Simulation summary

| formula | symmetry | system | theory | remark | result | measured |
|---|---|---|---|---|---|---|
| As4SO7 | P-1 | - | r2SCAN+D3(BJ) | - | maximum distance from S to its first-shell neighbors 2.018 Å | - |
| Si2C3 | C2/m | -1% uniaxial strain along [100] | PBEsol+D3(BJ) | - | volume 9.8 Å3/atom | - |
| C₆H₁₀N₄O | No. 2 | at 0.5 GPa | rVV10 | - | volume 9.5 Å3/atom | C6H10N4O (P-1) at ambient pressure: volume = 10.34 Å³/atom (123 K, diffraction) |
| B1 InN | - | - | DFT (PBEsol) | doubtful: the gap is so narrow that the bands may be crossed or inverted | theoretical direct band gap 0.949 eV | InN (P63mc): band gap = 0.7 eV (approximate) |
| Zr₆RuRh | No. 139 | under biaxial strain of -3.6% in the (001) plane | HSE06 hybrid DFT | - | theoretical bandgap energy 0.00 eV | - |
| SnZrMoS₆ | No. 156 | - | rVV10 | - | heat of formation -0.90 eV per atom | - |
| BaAg2SiO3Se | Cmm2 | +2% biaxial strain in the (100) plane | r2SCAN meta-GGA | - | volume 18.3 Å3/atom | - |
| CuHg₂AlTe₄ | No. 31 | - | HSE06 hybrid DFT | - | strong-absorption onset (α = 10 μm⁻¹) 2.270 eV; reflectance (589 nm) 31.39 %; index of refraction at 589 nm 3.520; k (589 nm) 0.303; index of refraction at 193 nm 1.827; k (193 nm) 2.281 | - |
| Cd₂Pb₃Sn₃S₈ | No. 25 | +1.5% [100] uniaxial strain, lateral dimensions fixed | HSE06 hybrid DFT | - | theoretical bandgap energy 0.26 eV | - |
| Ti₂Cu₃ | No. 139 | under biaxial strain of +0.5% in the (001) plane | SevenNet-l3i5 (machine-learned potential) | - | volume 14.0 Å3/atom | unstrained Ti2Cu3 (I4/mmm): volume = 13.77 Å³/atom (diffraction) |
| NaSnAs | No. 166 | - | rev-vdW-DF2 | - | theoretical bandgap energy 0.00 eV | NaSnAs (P63mc): band gap = 0.65 eV (powder, diffuse reflectance) |
| MoAu3Ni | C2/c | - | EAM (force field) | - | volume 16.0 Å3/atom | - |
| Mn₂GeCl₆ | No. 162 | - | PBEsol+SOC | - | maximum local spin moment 4.426 μ_B; magnitude of the largest atomic orbital magnetic moment 0.003 μ_B | - |
| Cr₄Cu₂CN | No. 25 | uniaxially strained by -1.5% along [001] | DFT (PBEsol) | - | unit-cell edge length a 2.723 Å; lattice constant b 3.874 Å; unit cell dimension c 7.625 Å; D_calc 7.454 g/cm³; average nearest-neighbor distance 2.017 Å; minimum first-shell distance around C 1.867 Å | - |
| Co₂Au₁₀InSn₃ | No. 8 | spin-restricted | TM | doubtful: it includes the strain energy of another functional's geometry | relative energy (reference: run with ferromagnetic initial moments) 185.0 meV per Co atom | - |
| CaAgTeF | No. 129 | - | PET-MAD-S 1.6 (machine-learned potential) | - | heat of formation -2.09 eV per atom | - |
| Pb3HgS3Se | R3m | - | rSCAN | - | theoretical direct band gap 0.855 eV | - |
| HfSn₄Se₁₀ | No. 164 | under biaxial strain of +1% in the (0001) plane | DFT-LDA | - | me* 0.38 m_0 | - |
| Co3Al2 | R-3m | +0.8% uniaxial strain along [0001] | DFT (PBEsol) | - | volume 12.4 Å3/atom | - |
| CoCuAuNi₂ | No. 99 | under biaxial strain of +1.6% in the (001) plane | HSE06 hybrid DFT | doubtful | E_strain -17.02 meV/atom; average in-plane normal stress (+ tensile, − compressive) 0.450 GPa | - |
| RuMoN₂ | No. 166 | using the TiMoN₂ cell parameters | r2SCAN meta-GGA | - | average DOS within approximately ±0.2 eV of the Fermi level 0.960 states/eV per atom; mean Fermi speed 3.077 10⁵ m/s | - |
| beta-Mo₂N | - | - | SCAN | - | average DOS within approximately ±0.2 eV of the Fermi level 0.654 states/eV per atom | - |
| PbSrSTe | No. 160 | - | HSE06 hybrid DFT | - | D_calc 5.981 g/cm³; average nearest-neighbor distance 3.072 Å; unit-cell edge length a 4.456 Å; unit cell dimension c 22.02 Å; mean distance d_avg of the 6 nearest atoms from the Pb site 3.158 Å | - |
| Mg₃Y₃AuSi₂ | No. 189 | - | r2SCAN meta-GGA | - | frequency of the lowest Γ-point optical mode (negative values denote imaginary frequencies) 97.74 cm-1 | - |
| Li₂UO₃ | No. 12 | - | DFT (PBEsol) | without LO-TO splitting | highest-frequency Γ mode without LO–TO splitting 550 cm-1 | - |
| ordered Mo₀.₇₅W₀.₂₅Te₂ | No. 44 | under biaxial strain of +0.75% in the (010) plane | r2SCANh | - | theoretical bandgap energy 1.29 eV | - |
| Ta₃MoN₂ | No. 156 | - | r2SCAN meta-GGA | - | heat of formation -0.70 eV per atom | - |
| HgBH5 | C2/c | - | r2SCAN meta-GGA | doubtful: two programs disagree under PBEsol | theoretical direct band gap 0.745 eV | - |
| LuZrFeGe2 | C2/m | on the lattice of ScZrFeGe2 | DFT (PBEsol) | - | theoretical bandgap energy 0.00 eV | - |
| Tl2LiMnH6 | P-3m1 | - | HSE12s | doubtful | theoretical bandgap energy 1.26 eV | - |
| Hf₂FeIr₃ | No. 65 | uniaxially strained by +0.75% along [001] | DFT-LDA | - | average DOS within approximately ±0.2 eV of the Fermi level 0.826 states/eV per atom; degree of spin polarisation around EF -34.45 %; maximum local spin moment 1.678 μ_B | - |
| SnMgS2 | I-42d | - | DFT (PBEsol) | - | frequency of the lowest Γ-point optical mode (negative values denote imaginary frequencies) -52.88 cm-1 | - |